Benchmark for C8H2O4F4·2H2O (P21/c)

Volume: expt.: 10.18 Å³/atom (95 K, diffraction) | calculated: r2SCAN+rVV10 9.48 Å³/atom